Simulation summary

| compound | symmetry | system | observed | theory | theoretical bandgap [eV] |
|---|---|---|---|---|---|
| AgZnInTe$_3$ | C222$_1$ | - | - | HSE06+D3 | 1.40 |
| In$_7$AlSe$_{20}$ | Cm | - | - | r2SCAN+rVV10 | 1.20 |
| SrMg8Cd15S24 | P1 | - | - | r2SCANh | 3.06 |
| CaSn$_4$Te$_5$ | I4/mmm | - | - | HSE06 | 0.55 |
| V$_4$C$_3$H | R$\bar{3}$m | - | - | r2SCAN | 0.00 |
| GdCuO$_2$ | R$\bar{3}$m | - | - | r2SCAN+U+rVV10 | 3.27 |
| Sn2WO5 | P21/c | - | - | HSE06 | 2.86 |
| Mg$_2$HgZn$_2$Se$_5$ | I$\bar{4}$m2 | - | - | HSE06 | 1.92 |
| Zn$_4$Ta$_2$O$_9$ | P$\bar{3}$c1 | start: r²SCAN | - | GW (G0W0 from r2SCAN) | 5.23 |
| Ba3Nb4O12 | P4/mmm | - | - | HSE06 | 0.00 |
| As₂CuPbS₅Tl | P1̄, No. 2 | - | - | r2SCAN+rVV10 | 1.37 |
| CdZn$_4$Te$_5$ | I$\bar{4}$ | - | - | HSE06 | 2.14 |
| Ba$_4$Cu$_2$Si$_{21}$ | Ama2 | - | - | r2SCAN | 0.00 |
| K$_8$Li$_8$Pb$_7$RhF$_{48}$ | C2 | - | - | PBE0 | 3.31 |
| GeSi$_2$Se$_6$ | C2/c | - | - | G0W0 with spin-orbit coupling | 2.49 |
| diamond-cubic Ge | Fd-3m | - | - | HSEsol | 0.78 |
| GaSiO3 | P-31m | - | - | HSE06 | 5.25 |
| Ge$_8$Se$_7$S | P$\bar{1}$ | - | - | HSE06 | 1.41 |
| MgGa$_3$As$_3$Te | R3m | - | - | HSE06 | 1.12 |
| magnesium thioaluminate | R$\bar{3}$m | - | MgAl2S4 (Pnma): optical gap 4.33 eV (at 13 K, by optical absorption, on a single crystal) | HSE06 | 2.98 |
| matlockite-type lead bromide fluoride | - | - | - | HSE06+D3 | 3.54 |
| ScSnH | P$\bar{6}$m2 | - | - | r2SCAN | 0.00 |
| MnNi$_7$ | Fm$\bar{3}$m | - | - | r2SCAN+rVV10 | 0.00 |
| Tl$_2$SeS | Fmmm | - | - | evGW0 | 1.05 |